Simulation summary

With r²SCAN+rVV10, we obtain for Zr8TiNbZn2Sb4 (space group P42/mcm) a mean atomic volume of 20.4 Å³/atom.
With DFT-r2SCAN, we obtain for Pt4CuAu4Hg3 (space group P3m1) an E_f of 0.06 eV/atom.
With r²SCAN+rVV10, we obtain for VSbO₂F₆ (space group Amm2, #38) a calculated density of 4.31 g/cm³, an energy relative to competing phases of -30 meV per atom and a cohesive energy of the solid of 4.41 eV/atom.
Calculations on GaCo₃B(110) surface (space group Pm3̄m, #221) with DFT-r2SCAN yield an E_vac − E_F of 4.10 eV.
Calculations on Al₂Ga₂GeSb₂Te(001) surface (space group C2, #5) with r²SCAN+rVV10 yield a surface energy γ of 0.77 J/m^2.
Calculations on Al₂Be₂CaN₄ (space group P4/m, #83) with TASK yield a calculated band gap of 4.07 eV.
With DFT-r2SCAN, we obtain for LaBiMnO6 (space group P-31c) a calculated band gap of 2.30 eV.
Calculations on Be₄Si₃BC₃N (space group P3m1, #156) with DFT-HSE06 yield a calculated band gap of 1.04 eV.
Calculations on TiHgO₃ (space group R3c, #161) with DFT-r2SCAN yield an E_f of -2.09 eV/atom.
With DFT-r2SCAN, we obtain for GaFe₂Te (space group P6̄2m, #189) a shear modulus G of 15 GPa and an elastic modulus (E) of 40 GPa.
With DFT-r2SCAN, we obtain for W₆GdLa₃O₂₄ (space group P1, #1) (remark: the magnetic order is undecided) a maximum atomic magnetic moment μ_max of 6.88 Bohr magnetons, a spontaneous magnetization of 0.16 T and a ferromagnetic stabilization energy relative to the lowest competing magnetic order of 0.0 meV per magnetic atom.
With DFT-r2SCAN, we obtain for Ta₂MnCu₃K₆Se₄S₈ (space group Fddd, #70) a mean atomic volume of 26.8 Å³/atom.
With r²SCAN+rVV10, we obtain for HgAu7TcSb7F48 (space group P1) (remark: the magnetic order is undecided) a maximum atomic magnetic moment μ_max of 1.62 Bohr magnetons, a spontaneous magnetization of 0.04 T and a ferromagnetic stabilization energy relative to the lowest competing magnetic order of 0.0 meV per magnetic atom.
With the study of a defect (r²SCAN, against HSE06's band edges), we obtain for Cl at an interstitial site (Clᵢ) in RaSi₅PN₉ (space group Cm, #8) an E_form (mid-gap Fermi level, growth conditions favoring the defect) of 5.92 eV and an E_f(Cl_i) at E_F = E_VBM + E_g/2 with μ_Cl at its elemental value of 2.78 eV.
Calculations on Au₇Cu₁₁Si₂(201) surface (space group C2/m, #12) with DFT-r2SCAN yield a surface energy γ of 1.32 J/m^2.
With r²SCAN+rVV10, we obtain for RbPt2IrSe6 (space group P63/mcm) an E_f of -0.59 eV/atom.
With DFT-r2SCAN, we obtain for GeSiO₄ (space group C2, #5) a magnetic moment per atom of 0.00 Bohr magnetons per atom.
With NEVPT2, we obtain for HfCdO₃ (space group R3̄, #148) a Ni(II) ³T2 crystal-field band energy of 0.68 eV, a Ni²⁺ ³T_1(F) absorption band energy of 1.19 eV and a Ni²⁺ ³A_2 → ³T_1(P) transition energy of 2.91 eV.
With DFT-r2SCAN, we obtain for Al₂GaN₃(010) surface (space group Imm2, #44) a surface energy γ of 2.28 J/m^2.
Calculations on Zr₂CaSrO₆ (space group R3̄, #148) with B3LYP yield a calculated band gap of 6.75 eV.
Calculations on the (01-12) surface of Mo3NiGe3Si (space group R3) (no spin) with DFT-r2SCAN yield a surface energy γ of 1.74 J/m^2.
With DFT-HSE06, we obtain for sillimanite (Al2SiO5) (space group Pnma) a calculated band gap of 7.08 eV. In experiments on it, the band gap is 9.1 eV (single crystal, XPS valence edge plus core-level electron energy loss onset).
Calculations on ScAlN2 (space group P3m1) with DFT-r2SCAN yield an E_f of -1.69 eV/atom.
With r²SCANh, we obtain for K4CuCl5 (space group C2/m) a calculated band gap of 4.50 eV.